Task: estimate the r2SCAN result for W<sub>5</sub>V<sub>3</sub> (#229) ((110)-plane biaxial strain: -0.75%).
Answer: ρ 15.12 g/cm^3, average distance from each atom to its closest neighbor 2.661 angstrom, smallest first-neighbour distance of tungsten 2.661 angstrom, distance from W to its farthest first-shell neighbor 2.688 angstrom and out-of-plane strain normal to (110) 0.769 %

Q: What does r2SCAN give for CoFe<sub>2</sub>Ge (#216)?
A: The a is 5.693 angstrom, the ρ is 8.755 g/cm^3 and the average distance from each atom to its closest neighbor is 2.465 angstrom.
As measured, CoFe2Ge (F-43m) has a = 5.76 Å (polycrystal, 295 K, X-ray diffraction).

Q: What does PET-OMAD-S (machine-learned potential) give for VNbHfN<sub>3</sub> (#8)?
A: The lowest zone-center optical phonon frequency (negative if imaginary) is 168.1 1/cm.

Q: What does LDA give for W<sub>2</sub>TaHf<sub>2</sub>N<sub>5</sub> (#156)?
A: The ΔH<sub>f</sub> is -1.26 eV/atom.

Task: estimate the PBEsol result for LuO<sub>3</sub> (#63) ((001)-plane biaxial strain: +1%).
Answer: average volume per atom 11.2 Å^3/atom

Task: estimate the PBEsol result for Sn<sub>2</sub>CuAu<sub>2</sub>Co (#71) (+0.75% axial strain in the [100] direction) (remark: not the ground state).
Answer: average volume per atom 17.3 Å^3/atom

Task: estimate the PBEsol result for GaZrSe (#129).
Answer: lowest zone-center optical phonon frequency (negative if imaginary) 94.49 1/cm

Q: What does MACE-MPA-0 (machine-learned potential) give for MnCdSe<sub>2</sub> (#25) (remark: not the ground state)?
A: The lowest zone-center optical phonon frequency (negative if imaginary) is 27.83 1/cm.

Q: What does PBEsol give for Zn<sub>2</sub>Hg<sub>2</sub>CaS<sub>5</sub> (#160)?
A: The average volume per atom is 23.6 Å^3/atom.

Q: What does MS2 give for Pb2AsI (R3m)?
A: The calculated band-gap energy is 0.00 eV.

Q: What does SCAN give for Cu<sub>2</sub>RhTi (#123)?
A: The ΔH<sub>f</sub> is -0.35 eV/atom.

Task: estimate the PBEsol result for TiGeO<sub>4</sub> (#119) (biaxially strained by +2% in the (001) plane, cell otherwise fixed).
Answer: calculated minimum direct band gap 2.538 eV

Task: estimate the TASK result for chalcopyrite CdSiSb<sub>2</sub>.
Answer: electron band mass 0.06 m_0

Task: estimate the SevenNet-0 (machine-learned potential) result for ZrCaP<sub>2</sub>O<sub>8</sub> (#164).
Answer: lowest zone-center optical phonon frequency (negative if imaginary) -97.17 1/cm

Q: What does PBEsol give for ordered Hf<sub>2.5</sub>Ti<sub>0.5</sub>Sn (#139)?
A: The average volume per atom is 20.4 Å^3/atom.

Task: estimate the r2SCAN result for Ga<sub>2</sub>InAl<sub>2</sub>As<sub>5</sub> (#8).
Answer: harmonic mean of the directional hole effective masses 0.194 m_0, highest phonon frequency at q = 0 for the cell used in the calculation 361.5 1/cm and excess enthalpy over a mechanical mixture of Imm2 Al<sub>3</sub>Ga<sub>2</sub>As<sub>5</sub> and Imm2 In<sub>3</sub>Ga<sub>2</sub>As<sub>5</sub> 4.265 meV/atom